Calculated properties

compound & space group & case & measured & functional & result \\
\hline
rhombohedral Ge$_2$S$_3$ & R$\bar{3}$ & - & - & optB86b-vdW & interlayer sliding barrier 1.20 meV Å⁻² \\
orthorhombic MgLu$_4$Cs$_2$Te$_8$ & Pmma & (100) facet, atoms: as cut & - & r²SCAN+rVV10 & ionisation potential from a semi-local functional 3.76 eV; electron affinity χ from a semilocal functional 2.44 eV \\
orthorhombic HfIn$_2$O$_5$ & Cmcm & - & - & r²SCAN & modulus of rigidity 55 GPa; elastic modulus (E) 148 GPa \\
monoclinic SnGa$_8$Mg$_7$Se$_{12}$S$_8$ & Pm & no spin & - & HSE06+D3 & E$_f$ -1.06 eV per atom \\
tetragonal ZnCdS$_2$ & P$\bar{4}$m2 & (112) facet, sites: 1 & - & RPA, on RPBE's structures & adsorption energy of CO in the random phase approximation -0.23 eV \\
monoclinic In$_4$TiZr$_3$Si$_6$Te$_2$ & P2$_1$/m & - & - & r²SCAN+rVV10 & mean atomic volume 20.3 Å³ per atom \\
Hf3BN & Pnma & (211) surface & - & r²SCAN & γ$_{surf}$ 2.51 J/m2 \\
hexagonal Mo$_3$Na$_4$As$_3$H & P6$_3$/m & - & - & a learned potential, on a structure that the potential relaxed and DFT didn't & equilibrium volume V$_0$ from ML force field relaxation only (no DFT relaxation) 19.34 Å³ per atom; MLFF formation energy E$_{form}$ of the MLFF-optimised structure without DFT re-optimisation -0.282 eV per atom; machine-learned force field energy above the hull of competing phases (MLFF-optimised geometry, not optimised by DFT) 83 meV atom⁻¹ \\
cubic Mg$_{16}$CeSi$_7$O$_{32}$ & P$\bar{4}$3m & - & - & r²SCAN0 & mean atomic volume 9.6 Å³ per atom \\
Fe2W2MoO12 & Pbcn & - & - & r²SCAN+U & site magnetic moment (max.) 4.04 μB; magnetization 0.00 T; ferromagnetic stabilization energy relative to the lowest competing magnetic order -6 meV per magnetic atom \\
tetragonal MgCuAgSiS$_4$ & I$\bar{4}$ & - & - & HSE & E$_f$ -0.82 eV per atom \\
rhombohedral Sn$_2$NaAs$_2$ & R$\bar{3}$m & - & volume 25.55 Å³/atom (diffraction) & r²SCAN & mean atomic volume 25.9 Å³ per atom \\
CsRa3TaO6 & R-3c & - & - & r²SCAN & theoretical energy gap 3.45 eV \\
monoclinic In$_2$SiO$_5$ & C2/c & - & - & HSE & theoretical energy gap 3.46 eV \\
orthorhombic Pt$_3$Ba$_2$ & Cmce & - & - & r²SCAN+rVV10 & modulus of rigidity 27 GPa; elastic modulus (E) 74 GPa \\
tetragonal Pt$_5$Fe$_3$Si & P4/mmm & - & - & r²SCAN & site magnetic moment (max.) 3.39 μB; magnetization 0.96 T; magnitude of the spin polarisation P at the Fermi energy 39 %; ferromagnetic stabilization energy relative to the lowest competing magnetic order 11 meV per magnetic atom \\
triclinic EuGe$_{16}$Te$_{31}$ & P1 & - & - & r²SCAN+rVV10 & crystallographic density D$_x$ 5.46 g/cc; formation energy with respect to competing phases 53 meV atom⁻¹; E$_{coh}$ 3.10 eV per atom \\
triclinic LiNaS$_3$ & P$\bar{1}$ & - & - & r²SCAN & mean atomic volume 21.5 Å³ per atom \\
DyTaO4 & P2/c & - & - & r²SCAN & crystallographic density D$_x$ 9.24 g/cc; formation energy with respect to competing phases -71 meV atom⁻¹ \\
ZrTiNi2 & Amm2 & - & - & r²SCAN & current spin polarization (I$_{maj}$ − I$_{min}$)/(I$_{maj}$ + I$_{min}$) 0.00 %; smallest unscreened plasma frequency for any polarisation direction 2.96 eV; maximum plasma frequency over all directions 3.78 eV; ρ$_{0λ}$ 16.6 10⁻¹⁶ Ω m²; ρλ along the best axis 12.6 10⁻¹⁶ Ω m²; (ρλ)_max (worst axis) 19.7 10⁻¹⁶ Ω m² \\
trigonal Hf$_2$CN$_4$ & P$\bar{3}$m1 & - & - & HSE & theoretical lowest direct bandgap 3.87 eV; theoretical band gap with SOC 3.53 eV \\
trigonal Zn$_2$Ge$_2$Te$_5$ & P$\bar{3}$m1 & (10$\bar{1}$3) facet & - & r²SCAN+rVV10 & γ$_{surf}$ 0.32 J/m2 \\
orthorhombic VO & Pmmn & (010) facet & - & the study of adsorption in HSE06+D4 (starting from r²SCAN's structures) & ΔE$_{ads}$(CO) at the HSE06-D4 level -1.23 eV; ΔE$_{ads}$(H$_2$O) at the HSE06-D4 level -0.70 eV; E$_{ads}$(CO) − E$_{ads}$(H$_2$O) (HSE06+D4) -0.53 eV \\
monoclinic Mg$_{14}$ScY & Cm & - & - & r²SCAN & E$_f$ -0.01 eV per atom \\
monoclinic In$_2$Y$_4$Se$_7$ & P2$_1$/m & (001) facet & - & r²SCAN & γ$_{surf}$ 0.03 J/m2 \\
tetragonal SnCa$_3$Te$_4$ & I4/mmm & $\mathrm{H_{i}}$ & - & r²SCAN+rVV10, against HSE06's band edges & E$_C$ − E$_D$ 0.79 eV; acceptor CTL w.r.t. VBM 0.38 eV; distance of the deepest charge transition level from the closer band edge 0.38 eV; ΔE$_{form}$(H_i, q = +1) at the VBM 1.60 eV \\
cubic SnMg$_2$ & - & - & volume 25.73 Å³/atom (diffraction) & r²SCAN+rVV10 & mean atomic volume 25.4 Å³ per atom \\
orthorhombic Li$_4$GeSe$_4$ & Pnma & - & - & r²SCAN+rVV10 & E$_f$ -1.08 eV per atom \\
orthorhombic BiAg$_2$F$_5$ & Pnma & (001) facet & - & r²SCAN & ionization potential (IP) 6.69 eV \\
monoclinic CuZr$_4$P$_5$ & P2/m & - & - & r²SCAN & mean atomic volume 18.5 Å³ per atom \\
tetragonal MoZrN & P4/nmm & - & - & r²SCAN+rVV10 & E$_f$ -1.33 eV per atom \\
hexagonal ZrMg & P6$_3$/mmc & - & - & a learned potential, on a structure that the potential relaxed and DFT didn't & equilibrium volume V$_0$ from ML force field relaxation only (no DFT relaxation) 22.06 Å³ per atom; MLFF formation energy E$_{form}$ of the MLFF-optimised structure without DFT re-optimisation 0.206 eV per atom; machine-learned force field energy above the hull of competing phases (MLFF-optimised geometry, not optimised by DFT) 213 meV atom⁻¹ \\